{"formula": "CaMg2Sb2", "sg": "P-3m1", "case": "-1.5% biaxial strain in the (0001) plane", "xc": "mBJ", "mean electron effective mass [m_e]": 0.35}
{"formula": "NbMo", "sg": "Cmme", "xc": "DFT (PBEsol)", "Poisson's ratio (Hill average)": 0.330, "longitudinal speed of sound in a polycrystal [km/s]": 5.982, "transverse speed of sound in a polycrystal [km/s]": 3.016, "elastic Debye temperature [K]": 396.9, "observed": "Nb0.5Mo0.5 (alloy, bcc, Im-3m): Debye temperature = 380 K (calorimetric)"}
{"formula": "CaAl2Ge2", "sg": "P-3m1, no. 164", "xc": "MACE-MPA-0 (machine-learned potential)", "volume [Å³/atom]": 22, "observed": "volume = 21.68 Å³/atom (293 K, diffraction)"}
{"formula": "ceria (CeO2)", "sg": "Fm-3m, no. 225", "case": "under an applied pressure of 10 GPa", "xc": "DFT (r2SCAN)", "hole mass (harmonic mean over directions) [m_e]": 1.321}
{"formula": "B2 AlNi", "sg": "Pm-3m", "xc": "DFT (PBEsol)", "bulk modulus [GPa]": 174, "observed": "bulk modulus = 166 GPa"}
{"formula": "rock-salt lead selenide", "case": "-2.4% (001) biaxial strain", "xc": "GFN1-xTB (tight binding)", "lowest optical phonon at the zone centre (negative if imaginary) [cm⁻¹]": -57.89}
{"formula": "Ba", "sg": "Im-3m", "xc": "DFT (PBEsol)", "density of states within about 0.4 eV of the Fermi level [states/eV per atom]": 1.401, "shear modulus (Hill average) [GPa]": 6.32, "Young's modulus (Hill average) [GPa]": 15.44, "elastic constant C11 [GPa]": 12.74, "elastic constant C12 [GPa]": 7.50, "elastic constant C44 [GPa]": 11.23, "observed": "shear modulus = 4.9 GPa (bcc), Young's modulus = 12.7 GPa (bcc), C11 = 12.6 GPa (single crystal), C12 = 8 GPa (single crystal), C44 = 9.5 GPa (300 K, inelastic neutron scattering)"}
{"formula": "ScGaAl2N4", "sg": "P-42m, no. 111", "case": "+1.2% (001) biaxial strain", "xc": "PW91", "volume [Å³/atom]": 12}
{"formula": "NiCuIn", "sg": "I4mm, no. 107", "xc": "MACE-MPA-0 (machine-learned potential)", "shear modulus (Hill average) [GPa]": 28.20, "Young's modulus (Hill average) [GPa]": 78.33, "elastic constant C11 [GPa]": 119.3, "elastic constant C12 [GPa]": 113.1, "elastic constant C13 [GPa]": 106.5, "elastic constant C33 [GPa]": 183.9}
{"formula": "antifluorite sodium selenide", "sg": "Fm-3m, no. 225", "case": "under an applied pressure of 1 GPa", "xc": "DFT-LDA", "calculated smallest direct gap [eV]": 2.143}
{"formula": "moissanite-6H (silicon carbide)", "case": "under uniaxial strain of +1.5% in the [0001] direction", "xc": "PBE+D3(BJ)", "remark": "doubtful", "mean electron effective mass [m_e]": 0.65, "observed": "unstrained SiC (6H, P63mc): electron mass = 0.69 m_e"}
{"formula": "zinc-blende beryllium selenide", "case": "under uniaxial strain of -1.2% in the [110] direction", "xc": "B3LYP", "calculated band gap [eV]": 4.0, "observed": "unstrained BeSe (F-43m): band gap = 4.0 eV"}
{"formula": "RuNiSi4", "sg": "P4/mmm, no. 123", "xc": "DFT (r2SCAN)", "density of states within about 0.2 eV of the Fermi level [states/eV per atom]": 0.345, "shear modulus (Hill average) [GPa]": 52.45, "Young's modulus (Hill average) [GPa]": 142.7, "elastic constant C11 [GPa]": 226.0, "elastic constant C12 [GPa]": 117.0, "elastic constant C13 [GPa]": 156.3}
{"formula": "ZrMoSi2", "sg": "R-3m, no. 166", "xc": "DFT (r2SCAN)", "formation energy [eV/atom]": -0.3}
{"formula": "lithium azide (LiN3)", "sg": "R-3m, no. 166", "xc": "SevenNet-l3i5 (machine-learned potential)", "volume [Å³/atom]": 12}
{"formula": "cubic barium fluoride", "sg": "Fm-3m, no. 225", "xc": "HSE06@PBE", "calculated band gap [eV]": 8.9, "observed": "band gap = 10.6 eV"}